We ran PET-MAD-S 1.6 (machine-learned potential) on hexagonal Sn₃P₄ in P6₃/m and found that its isotropic shear modulus μ (Hill approximation) is 18.16 GPa, its E_Hill is 48.34 GPa, its elastic stiffness constant C11 is 72.15 GPa, its elastic stiffness constant C12 is 39.05 GPa, its elastic stiffness constant C13 is 29.97 GPa and its elastic stiffness constant C33 is 86.10 GPa.
When rhombohedral LaCo₂Si in R3̄m is calculated with PET-OMat-S (machine-learned potential), the isotropic shear modulus μ (Hill approximation) is 32.06 GPa, the E_Hill is 84.83 GPa, the elastic stiffness constant C11 is 149.7 GPa, the elastic stiffness constant C12 is 42.64 GPa, the elastic stiffness constant C13 is 50.26 GPa and the elastic stiffness constant C33 is 133.6 GPa.
We ran MACE-MPA-0+D3(BJ) (machine-learned potential) on AlInN2 in P3m1 and found that its isotropic shear modulus μ (Hill approximation) is 76.14 GPa, its E_Hill is 197.2 GPa, its elastic stiffness constant C11 is 261.7 GPa, its elastic stiffness constant C12 is 109.9 GPa, its elastic stiffness constant C13 is 88.86 GPa and its elastic stiffness constant C33 is 353.3 GPa.
We ran PET-OMat-S (machine-learned potential) on orthorhombic Ta₂Nb₂WC₅ in Imm2 and found that its isotropic shear modulus μ (Hill approximation) is 166.7 GPa and its E_Hill is 425.1 GPa.
When SC16 gallium monoarsenide is calculated with RPBE, the isotropic shear modulus μ (Hill approximation) is 38.28 GPa, the E_Hill is 92.36 GPa, the elastic stiffness constant C11 is 101.6 GPa, the elastic stiffness constant C12 is 27.83 GPa, the elastic stiffness constant C44 is 39.22 GPa and the Hill-averaged Poisson ratio is 0.206. In the lab, GaAs (F-43m) shows a shear modulus of 47 GPa (polycrystal, 298 K), a Young's modulus of 116 GPa and a Poisson's ratio of 0.244 (isotropic average of measured elastic constants).
When rhombohedral Sn₂ZrTiO₆ in R3m is calculated with MACE-MPA-0 (machine-learned potential), the isotropic shear modulus μ (Hill approximation) is 20.06 GPa, the E_Hill is 56.32 GPa, the energy relative to the Amm2 phase is -5.74 meV atom⁻¹, the Hill-averaged Poisson ratio is 0.404, the isotropic aggregate VP is 4.763 km s⁻¹ and the vt (polycrystal) is 1.916 km s⁻¹.
When cubic dipalladium silicide in Fm3̄m is calculated with PET-OMat-S (machine-learned potential), the isotropic shear modulus μ (Hill approximation) is 35.00 GPa, the E_Hill is 97.73 GPa, the elastic stiffness constant C11 is 194.7 GPa, the elastic stiffness constant C12 is 137.9 GPa, the elastic stiffness constant C44 is 40.23 GPa and the Hill-averaged Poisson ratio is 0.396.
When trigonal MgHg₂S₃ in P3m1 is calculated with DFT (PBEsol), the isotropic shear modulus μ (Hill approximation) is 16.33 GPa, the E_Hill is 44.84 GPa, the elastic stiffness constant C11 is 88.55 GPa, the elastic stiffness constant C12 is 49.54 GPa and the elastic stiffness constant C13 is 41.65 GPa.
We ran PET-OMAD-S+D3(BJ) (machine-learned potential) on BiI3 in P-31m and found that its isotropic shear modulus μ (Hill approximation) is 8.36 GPa, its E_Hill is 21.57 GPa, its elastic stiffness constant C11 is 30.65 GPa, its elastic stiffness constant C12 is 10.54 GPa, its elastic stiffness constant C13 is 11.16 GPa and its elastic stiffness constant C33 is 26.64 GPa.
When monoclinic RuCoNi in Cm is calculated with SevenNet-0 (machine-learned potential), the isotropic shear modulus μ (Hill approximation) is 59.73 GPa, the E_Hill is 164.7 GPa, the Hill-averaged Poisson ratio is 0.379, the isotropic aggregate VP is 5.505 km s⁻¹, the vt (polycrystal) is 2.429 km s⁻¹ and the elastic Debye temperature θD is 356.9 K.
We ran DFT (PBEsol) on ScAlN2 in R-3m and found that its isotropic shear modulus μ (Hill approximation) is 167.1 GPa, its E_Hill is 404.0 GPa, its elastic stiffness constant C11 is 470.0 GPa, its elastic stiffness constant C12 is 127.6 GPa and its elastic stiffness constant C13 is 91.07 GPa.
We ran PET-OMat-S (machine-learned potential) on Ni3AgMg4 in Cmmm and found that its isotropic shear modulus μ (Hill approximation) is 32.07 GPa and its E_Hill is 85.25 GPa.